{"compound": "ordered GaSe0.5S0.5", "system": "free-standing 2D crystal", "method": "RPBE", "calculated E_g [eV]": 2.13}
{"compound": "ferroelectric NaNO2 (010)", "system": "11.0 Å film", "experiment": "bulk NaNO2 (Imm2): optical gap 3.14 eV (single crystal, 298 K, approximate, optical absorption edge)", "method": "HSE06@PBE", "calculated E_g [eV]": 3.97}
{"compound": "Mg3S2Se", "space_group": "P31m", "method": "MS2", "calculated E_g [eV]": 3.84}
{"compound": "α-Zr (10-11)", "system": "4.9 Å film", "experiment": "bulk Zr (hexagonal, P63/mmc): band gap 0 eV (a metal, no gap)", "method": "DFT (r2SCAN)", "calculated E_g [eV]": 0.00}
{"compound": "ordered In0.5Ga0.5N", "space_group": "P-4m2", "experiment": "In0.5Ga0.5N (alloy, wurtzite, P63mc): band gap 1.75 eV (film, 295 K, optical absorption)", "method": "PBE+D3", "calculated E_g [eV]": 0.29}
{"compound": "vanadium phosphide (VP)", "system": "(10-10) surface slab, about 8 Å thick", "method": "DFT-PBE", "calculated E_g [eV]": 0.00}
{"compound": "InAl2Sb3", "space_group": "P3m1", "system": "(11-20) surface, 9.0 Å film", "method": "PBE0@PBE", "calculated E_g [eV]": 2.00}
{"compound": "B2 HfRu", "space_group": "Pm-3m", "system": "(110) surface, 11.3 Å film", "method": "PW91+SOC", "calculated E_g [eV]": 0.00}
{"compound": "titanium platinum silicide (TiPtSi)", "space_group": "Pnma", "system": "(010) slab, 7.6 Å film", "method": "HSEsol", "calculated E_g [eV]": 0.00}
{"compound": "Cd6Te5Se", "space_group": "P31m", "system": "(10-10) surface, 6.9 Å film", "method": "DFT-PBEsol", "calculated E_g [eV]": 1.67}
{"compound": "corundum-type In2O3 (0001)", "system": "7.4 Å film", "experiment": "bulk In2O3 (corundum type, R-3c): band gap 3.0 eV (approximate)", "method": "PBE+D3", "calculated E_g [eV]": 1.52}
{"compound": "aluminum oxide (Al2O3)", "space_group": "R-3", "experiment": "Al2O3 (α, R-3c): band gap 8.8 eV (300 K)", "method": "DFT-PBE", "calculated E_g [eV]": 5.65}
{"compound": "HfZrNbTe6", "space_group": "Cm", "system": "sheet, 1 layer", "method": "DFT-PBE", "calculated E_g [eV]": 0.00}
{"compound": "TiPd3Si3Ge", "space_group": "Pm", "method": "DFT (r2SCAN)", "calculated E_g [eV]": 0.00}
{"compound": "Ba4ZrTiSn2O12", "space_group": "I4/mmm", "method": "hybrid DFT (HSE06)", "calculated E_g [eV]": 3.35}
{"compound": "GaAlNAs", "space_group": "P3m1", "system": "(11-20) surface, 7.2 Å film", "method": "DFT (LDA)", "calculated E_g [eV]": 0.42}
{"compound": "HfSnO4", "space_group": "Cmmm", "system": "(100) surface, 6.7 Å film", "method": "HSE06@PBE", "calculated E_g [eV]": 3.45}
{"compound": "M'-YTaO4", "space_group": "P2/c", "experiment": "optical gap 5.1 eV (at an unstated temperature, from absorption and luminescence, on a powder)", "method": "HSE06@PBE", "calculated E_g [eV]": 5.94}
{"compound": "NaSr3SbO6", "space_group": "R-3c", "method": "PBE+D4", "calculated E_g [eV]": 3.01}
{"compound": "ordered GaP0.6As0.4 (11-20)", "space_group": "R3m", "system": "7.9 Å film", "experiment": "bulk GaP0.6As0.4 (alloy, F-43m): band gap 2.1 eV (300 K)", "method": "DFT (LDA)", "calculated E_g [eV]": 1.11}
{"compound": "Na4Sb4Se7S", "space_group": "R3m", "method": "BLYP", "calculated E_g [eV]": 0.78}
{"compound": "ordered Cd0.5Zn0.5O (11-20)", "space_group": "R3m", "system": "6.7 Å film", "method": "PBE+D3(BJ)", "calculated E_g [eV]": 1.05}
{"compound": "NiCu5", "space_group": "C2/m", "system": "(100) surface, 18.4 Å film", "method": "DFT (r2SCAN)", "calculated E_g [eV]": 0.00}
{"compound": "GeS2", "space_group": "P42/nmc", "system": "sheet, 2 layers", "experiment": "bulk GeS2 (phase not stated): band gap 3.4 eV", "method": "r2SCAN+rVV10", "calculated E_g [eV]": 1.64}